* Ca1 O4 Sc2 (Cmcm, #63), Y replacing Ca, 1 out of 6: r2SCAN meta-GGA computed largest eigenvalue gap in the neighborhood of the Fermi level 3.206 eV, computed HOMO-LUMO gap 0.000 eV
* O7 Sn1 Ti3 (P21/m, #11): HSE12s computed largest eigenvalue gap in the neighborhood of the Fermi level 2.712 eV, computed HOMO-LUMO gap 2.712 eV
* Ba3 In2 O4 S2 (I4/mmm, #139), neutral O vacancy, periodic cell with 33 atoms: B3LYP computed largest eigenvalue gap in the neighborhood of the Fermi level 1.387 eV, computed HOMO-LUMO gap 1.387 eV
* In2 Mo1 O8 Sn1 (Cmmm, #65), neutral Mo antisite on the In site, periodic cell with 24 atoms: TASK computed largest eigenvalue gap in the neighborhood of the Fermi level 1.121 eV, computed HOMO-LUMO gap 0.111 eV
* Ba1 Ca2 P2 (P-3m1, #164): GW (G0W0@r2SCAN) computed largest eigenvalue gap in the neighborhood of the Fermi level 2.370 eV, computed HOMO-LUMO gap 2.370 eV
* SrY2Te4 (P2/m), neutral Y vacancy (site 2 of 2), 28-atom cell: HSE06 hybrid DFT (remark: doubtful: a hybrid seldom loses a moment, so this one has probably kept a false state from its start) computed largest eigenvalue gap in the neighborhood of the Fermi level 1.523 eV, computed HOMO-LUMO gap 0.000 eV, cell spin magnetic moment 0.000 Bohr magnetons, largest on-site spin moment 0.000 Bohr magnetons
* β-BeO, As replacing Be, 1 out of 16: DFT (PBEsol) (remark: doubtful) computed largest eigenvalue gap in the neighborhood of the Fermi level 1.874 eV [experiment: undoped BeO (P63mc): band gap = 10.6 eV]
* ordered Cd0.25Zn0.75S0.625Se0.375 (P3m1, #156), neutral S antisite on the Se site (next to 4 Cd), periodic cell with 48 atoms: MN12-SX computed largest eigenvalue gap in the neighborhood of the Fermi level 2.007 eV, computed HOMO-LUMO gap 2.007 eV
* Rb3BiF6 (R3), neutral Rb vacancy (site 1 of 3), 30-atom cell: HSE06 hybrid DFT computed largest eigenvalue gap in the neighborhood of the Fermi level 4.513 eV, computed HOMO-LUMO gap 1.570 eV, cell spin magnetic moment 1 Bohr magnetons, largest on-site spin moment 0.193 Bohr magnetons
* ScIn2AlN4 (P2/m): optB88-vdW computed largest eigenvalue gap in the neighborhood of the Fermi level 0.955 eV, computed HOMO-LUMO gap 0.955 eV
* Al7 As8 Cd2 Ge1 S2 (Pm, #6), two dopants in close proximity: DFT-LDA (remark: doubtful: a label or description may not fit the structure that was computed) computed largest eigenvalue gap in the neighborhood of the Fermi level 0.498 eV
* O6 Sb1 Sc1 Zn2 (R3, #146): RS-DDH computed largest eigenvalue gap in the neighborhood of the Fermi level 5.134 eV, computed HOMO-LUMO gap 5.134 eV
* Cd1 O3 Zn2 (Pm, #6): mBEEF computed largest eigenvalue gap in the neighborhood of the Fermi level 0.790 eV, computed HOMO-LUMO gap 0.790 eV
* beta-NaFeO2-type MgSiN2, Se replacing N (site 2 of 2), dopant: Se, 12.5%: HISS computed largest eigenvalue gap in the neighborhood of the Fermi level 2.217 eV, computed HOMO-LUMO gap 1.799 eV, cell spin magnetic moment 1 Bohr magnetons, largest on-site spin moment 0.082 Bohr magnetons [experiment: undoped MgSiN2 (wurtzite-type superstructure, orthorhombic, Pna21): band gap = 5.6 eV (powder, X-ray absorption and emission spectroscopy)]
* alpha-NiMoO4: HSE03 computed largest eigenvalue gap in the neighborhood of the Fermi level 3.715 eV, computed HOMO-LUMO gap 3.715 eV, largest on-site spin moment 1.714 Bohr magnetons [experiment: band gap = 2.2 eV, ordered moment = 1.62 μB (for Ni, 1.5 K, neutron powder diffraction)]
* ZrSiO4 (I41/amd), Hf substituting for Zr, 1 in 8: HSE06 hybrid DFT computed largest eigenvalue gap in the neighborhood of the Fermi level 6.481 eV, computed HOMO-LUMO gap 6.481 eV [experiment: undoped ZrSiO4 (body-centred tetragonal, I41/amd): band gap = 6.5 eV (approximate)]
* C2 Mg1 (P42/mnm, #136), Sn replacing Mg, 1 out of 8: DFT (PBEsol) computed largest eigenvalue gap in the neighborhood of the Fermi level 1.442 eV, computed HOMO-LUMO gap 0.283 eV
* ScCu4In3O8 (P2/m), neutral In vacancy (site 2 of 3), 32-atom cell: HSE06 hybrid DFT computed largest eigenvalue gap in the neighborhood of the Fermi level 0.748 eV, computed HOMO-LUMO gap 0.000 eV, cell spin magnetic moment 3 Bohr magnetons, largest on-site spin moment 0.360 Bohr magnetons
* paratellurite (TeO2), Mo replacing Te, dopant: Mo, 25%: DSH computed largest eigenvalue gap in the neighborhood of the Fermi level 2.792 eV, computed HOMO-LUMO gap 2.792 eV, cell spin magnetic moment 2 Bohr magnetons [experiment: undoped TeO2 (α, P41212): optical gap = 3.75 eV]
* NaYP2S6 (P-1), neutral S vacancy (site 2 of 6), 40-atom cell: HSE06 hybrid DFT computed largest eigenvalue gap in the neighborhood of the Fermi level 3.390 eV, computed HOMO-LUMO gap 3.390 eV
* Al3 N7 Sc4 (Cm, #8): HISS computed largest eigenvalue gap in the neighborhood of the Fermi level 2.244 eV, computed HOMO-LUMO gap 2.244 eV
* CrVP2O8F2 (P-1), neutral O vacancy (site 1 of 4), 28-atom cell: HSE06 hybrid DFT (remark: doubtful) computed largest eigenvalue gap in the neighborhood of the Fermi level 2.465 eV
* Br6 I1 K1 (P-1, #2): r2SCAN meta-GGA computed largest eigenvalue gap in the neighborhood of the Fermi level 2.053 eV, computed HOMO-LUMO gap 2.053 eV
* Ag2CdGeS4 (Pmn21), Si substituting for Ge, 1 in 4: LC-ωPBE computed largest eigenvalue gap in the neighborhood of the Fermi level 6.837 eV, computed HOMO-LUMO gap 6.837 eV [experiment: undoped Ag2CdGeS4 (orthorhombic, Pna2_1, Pna21): band gap = 2.32 eV]
* Ba5 Bi2 O2 (C2/m, #12), Se replacing Bi, 1 out of 8: HSE06 hybrid DFT computed largest eigenvalue gap in the neighborhood of the Fermi level 0.867 eV, computed HOMO-LUMO gap 0.260 eV, cell spin magnetic moment 1 Bohr magnetons, largest on-site spin moment 0.033 Bohr magnetons
* Ge5 Sn1 Te6 (Pm, #6): DFT (PBEsol) computed largest eigenvalue gap in the neighborhood of the Fermi level 0.297 eV, computed HOMO-LUMO gap 0.297 eV
* ZnB4O7 (Cmcm), Ge substituting for B (site 1 of 2), 1 in 16: DD-RSH-CAM computed largest eigenvalue gap in the neighborhood of the Fermi level 4.169 eV, computed HOMO-LUMO gap 3.749 eV, cell spin magnetic moment 1 Bohr magnetons, largest on-site spin moment 0.395 Bohr magnetons
* Cu1 Ge1 Ir1 S4 (Imma, #74), Si replacing Ge, 1 out of 4: r2SCAN+rVV10 computed largest eigenvalue gap in the neighborhood of the Fermi level 0.850 eV, computed HOMO-LUMO gap 0.850 eV
* Pd1 Sr1 Te1 (P63/mmc, #194), S replacing Te, 1 out of 18: HSE06 hybrid DFT computed largest eigenvalue gap in the neighborhood of the Fermi level 0.497 eV, computed HOMO-LUMO gap 0.497 eV
* Pb1 Se2 (Pnnm, #58), neutral Pb self-interstitial, periodic cell with 24 atoms: r2SCAN0 computed largest eigenvalue gap in the neighborhood of the Fermi level 1.838 eV, computed HOMO-LUMO gap 1.838 eV
* ordered Rb0.5K0.5LiSe (P4mm, #99), neutral K antisite on the Rb site, periodic cell with 48 atoms: AM05 computed largest eigenvalue gap in the neighborhood of the Fermi level 2.467 eV, computed HOMO-LUMO gap 2.467 eV
* Bi3 Ga1 O6 (P21/c, #14), S replacing O (site 2 of 3), 1 out of 24: HSE06 hybrid DFT computed largest eigenvalue gap in the neighborhood of the Fermi level 2.930 eV, computed HOMO-LUMO gap 2.930 eV